Simulation summary

At the DFT-LDA level, CuZn3Te4 in P-43m (+1% biaxial strain in the (110) plane) shows a V/N of 26.7 A^3/atom.
At the DFT (PBEsol) level, cubic Mg₂Si ((111) biaxial strain, ε = +1%) shows a V/N of 21.4 A^3/atom. As measured, unstrained Mg2Si (Fm-3m) has a volume of 21.22 Å³/atom (diffraction).
According to DFT (r2SCAN), hexagonal As₂W in P6̄m2, #187 has a V/N of 19.2 A^3/atom.
According to vdW-DF3-opt1, monoclinic O₄Pb₃ in P2₁/c, #14 has a V/N of 18.4 A^3/atom. When O4Pb3 (Pbam) is measured, the volume is 18.21 Å³/atom (240 K, diffraction).
According to MS-B86bl, HfFeNiSi2 in I-4m2 (-1.6% uniaxial strain along [001]) has a V/N of 13.2 A^3/atom.
At the DFT (PBEsol) level, CuAu-ordered InGaSb2 in P-4m2 (1 + 1 superlattice) shows a V/N of 31.5 A^3/atom.
At the hybrid DFT (HSE06) level, monoclinic Cd₃PbS₄ in Cm, #8 ((100) biaxial strain, ε = +3%) shows a V/N of 27.8 A^3/atom.
According to MACE-MPA-0 (machine-learned potential), tetragonal Lu₂S in P4/nmm, #129 has a V/N of 23.5 A^3/atom.
At the DFT-LDA level, Zn4SeTe3 in R3m shows a V/N of 25.9 A^3/atom.
At the DFT (r2SCAN) level, hexagonal Ag₂BiNi₃ in P6̄m2, #187 shows a V/N of 16.8 A^3/atom.
At the PET-OMAD-S (machine-learned potential) level, perovskite KZnF3 in Pm-3m (+1.5% biaxial strain in the (001) plane) shows a V/N of 13.6 A^3/atom. As measured, unstrained KZnF3 (Pm-3m) has a volume of 13.29 Å³/atom (diffraction).
At the EAM (force field) level, orthorhombic Pd₃PtW₂ in Pmm2, #25 shows a V/N of 16.1 A^3/atom.